Computed values

kyanite (Al2SiO5) (P-1, No. 2), -0.8% uniaxial strain along [100]; r²SCAN+D4; hole effective mass (harmonic mean over directions): 2.445 m₀
orthorhombic Ni3Pd3Ga2 (Pmmm, No. 47); r²SCAN; lowest zone-centre optic mode frequency (negative when imaginary): 89.25 1/cm
cubic Ti3MnPt12 (Im-3m, No. 229); MACE-MPA-0 (machine-learned potential); lowest zone-centre optic mode frequency (negative when imaginary): 70.92 1/cm
rhombohedral Sr3Ta2O8 (R-3m, No. 166); HSE06@PBE; calculated energy gap: 5.73 eV
Sr4Sn3Si (Pmm2), +3% uniaxial strain along [001], other dimensions held; LDA; density of states within about 0.2 eV of the Fermi energy: 0.440 states/eV per atom; strain energy per atom: 6.207 meV atom⁻¹; uniaxial stress (tension positive): 2.050 GPa
cubic PbHfS3 (Pm-3m, No. 221); RPA@r²SCAN; ΔEf: -1.15 eV atom⁻¹
tetragonal AuAlGeSe4 (I-4, No. 82); LDA; V/N: 23.8 Å^3/atom
hexagonal CsPbCO3F (P-6m2, No. 187); LAK; calculated energy gap: 4.03 eV; vs experimental value: band gap = 4.15 eV
hexagonal Y3RuTl3Ge2 (P-62m, No. 189); PBEsol; elastic stiffness constant C33: 126.5 GPa; elastic stiffness constant C44: 58.32 GPa; Poisson's ratio (Voigt–Reuss–Hill average): 0.276; longitudinal acoustic velocity (polycrystalline average): 3.946 km/s; transverse sound velocity vt of the polycrystalline aggregate: 2.195 km/s; θD from elastic constants: 259.2 K
hexagonal Ti2MoRuN4 (P-6m2, No. 187); r²SCAN-L; density of states within about 0.2 eV of the Fermi energy: 0.572 states/eV per atom
tetragonal Hf3VFe4 (P4/mmm, No. 123); PBEsol; isotropic shear modulus μ (Hill approximation): 71.02 GPa; Young's modulus E in the Hill approximation: 189.6 GPa; elastic stiffness constant C11: 329.7 GPa; elastic stiffness constant C12: 105.2 GPa; elastic stiffness constant C13: 139.1 GPa; elastic stiffness constant C33: 299.2 GPa
FeNi2B (Pnma); PET-OMat-S (machine-learned potential); ΔEf: -0.21 eV atom⁻¹
CaAgTe2 (P4/mmm); PBEsol; V/N: 27.6 Å^3/atom
tetragonal tellurium (P41, No. 76); HSE06+D3(BJ); V/N: 30.6 Å^3/atom; vs experimental value: Te (P3121): volume = 34.00 Å³/atom (diffraction)
trigonal MgAl2SnO6 (P-3m1, No. 164); evGW0@r²SCAN; calculated Eg (direct): 2.973 eV; median of the optical transition energies: 13.89 eV
triclinic gallium chloride (P-1, No. 2), at 8 GPa; r²SCAN+rVV10; V/N: 19.6 Å^3/atom; vs experimental value: GaCl3 (C2/m) at ambient pressure: volume = 29.31 Å³/atom (diffraction)
hexagonal NaCaLuH6 (P-6, No. 174), +1.6% biaxial strain in the (11-20) plane; PBEsol; electron effective mass: 1.06 m₀
FeMnO3 (P21/m), at 4 GPa; LDA; magnetic moment: 1.40 μB per atom
cubic RbKZnSe (F-43m, No. 216); PBEsol; longitudinal acoustic velocity (polycrystalline average): 2.889 km/s; transverse sound velocity vt of the polycrystalline aggregate: 1.610 km/s; θD from elastic constants: 169.2 K; hole effective mass (harmonic mean over directions): 0.581 m₀
trigonal ScYAl2O6 (P-3m1, No. 164); PBEsol; ΔEf: -3.35 eV atom⁻¹
tetragonal Cs2KSnOF5 (I4mm, No. 107); MS2 (remark: doubtful); hole effective mass (harmonic mean over directions): 2.863 m₀
monoclinic ZrPt2Se6 (C2/m, No. 12); PET-MAD-S 1.6+D3(BJ) (machine-learned potential); isotropic shear modulus μ (Hill approximation): 20.65 GPa; Young's modulus E in the Hill approximation: 52.37 GPa; Poisson's ratio (Voigt–Reuss–Hill average): 0.268
tetragonal Na2NiCl5 (I4mm, No. 107); r²SCAN; mass per unit volume: 2.272 g/cm^3; avg. NN distance rNN: 2.384 angstrom; lattice parameter a: 6.943 angstrom; unit-cell edge length c: 8.550 angstrom; mean distance between the sodium site and the 10 closest atoms: 3.339 angstrom
tetragonal BaBi2PdO5 (P4/mbm, No. 127); mTASK; onset energy of strong light absorption (abs. coeff. 10/μm): 2.235 eV; optical reflectivity at a wavelength of 589 nm: 26.98 %; real part of the complex refractive index at 589 nm: 3.140; imaginary part of the refractive index at 589 nm: 0.245; real part of the complex refractive index at 193 nm: 2.090; imaginary part of the refractive index at 193 nm: 1.593